We ran DFT-r2SCAN on In2BaTe4 in I422, tetragonal and found that its compression modulus is 22 GPa.
When CaTaBO5 in C2/c is calculated with DD-r²SCANH with spin-orbit coupling, the calculated energy gap is 5.93 eV.
We ran DFT-HSE06 on YAuTe2 in P-421m and found that its calculated energy gap is 0.85 eV.
We ran DFT-r2SCAN on Mn2Rb3Br7 in P63, hexagonal (remark: the magnetic order is undecided) and found that its net magnetization is 0.00 μB per atom.
We ran r²SCAN+rVV10 on CrAlO3 in R3c, rhombohedral and found that its crystal density is 4.65 g/cm³, its formation energy with respect to competing phases is 25 meV atom⁻¹ and its cohesive energy is 6.11 eV per atom.
We ran DFT-r2SCAN on LiMnRhO4 in Imma and found that its crystal density is 5.30 g/cm³, its formation energy with respect to competing phases is -42 meV atom⁻¹ and its cohesive energy is 4.85 eV per atom.
When HfICl in C2/m, monoclinic is calculated with r²SCAN+rVV10, the formation energy is -1.33 eV per atom.
When Ba2MgWN4 in I-4 is calculated with DFT-HSE06, the formation energy is -0.86 eV per atom.
When Au2LiNaS4 in C2/m, monoclinic is calculated with DD-r²SCANH with spin-orbit coupling, the calculated energy gap is 1.19 eV.
We ran DFT-HSE06 on VO2F in C2, monoclinic and found that its calculated direct band gap is 3.28 eV.
When berlinite (AlPO4) in P3121, trigonal is calculated with an optimally tuned hybrid (PBE-based), the calculated lowest direct band gap minus fundamental band gap from the optimally tuned hybrid is 0.09 eV, the tuned fraction of short-range exact exchange is 39.3 % and the Wannier function spread (tuning orbital) is 1.23 Å².
We ran DFT-HSE06 on In3Cs2As in P6/mmm, hexagonal and found that its calculated energy gap is 0.00 eV.
When CrOF in Pca21, orthorhombic is calculated with r²SCAN+U, the mean atomic volume is 10.4 A^3/atom.
We ran DFT-r2SCAN on Al3LiP2S2 in F-43m, cubic and found that its mean atomic volume is 19.9 A^3/atom.
We ran DFT-r2SCAN on CdCaSrN2 in P3m1, trigonal and found that its calculated direct band gap is 0.65 eV.
When LaCO in C2/m, monoclinic is calculated with DFT-HSE06, the calculated energy gap is 4.42 eV.
We ran DFT-r2SCAN on CsRhBr3 in Pm-3m (no spin) and found that its crystal density is 5.55 g/cm³, its cohesive energy is 3.01 eV per atom and its DOS at the Fermi level is 0.29 per eV per atom.
When Sn2Pd6Si in P-62m, hexagonal is calculated with DFT-r2SCAN, the shear elastic modulus is 47.4 GPa and the Young's modulus E is 129 GPa.
When RbPoF5 in Ima2 is calculated with DFT-HSE06, the calculated energy gap is 6.55 eV.
Measurements on CrS (C2/c) find a formation enthalpy of -155.65 kJ/mol (monoclinic, 298 K). When monoclinic CrS is calculated with DFT-r2SCAN, the formation energy is -0.89 eV per atom.
When BeNaP in P63/mmc, hexagonal is calculated with HSEsol, the net magnetization is 0.00 μB per atom.
Measurements on HgBaSe2 (Pmc21) find a volume of 30.76 Å³/atom (153 K, diffraction). We ran r²SCAN+rVV10 on HgBaSe2 in Pnma, orthorhombic and found that its mean atomic volume is 31.2 A^3/atom.
When MnNiBi2O6 in R3, rhombohedral is calculated with r²SCAN+U fit to orders, mean field, the Curie temperature TC in the mean-field approximation (energy-mapping method) is 220 K.
We ran DFT-PBE on SnHgK2 in Cmcm, orthorhombic and found that its crystal density is 4.23 g/cm³, its formation energy with respect to competing phases is 10 meV atom⁻¹ and its cohesive energy is 1.54 eV per atom.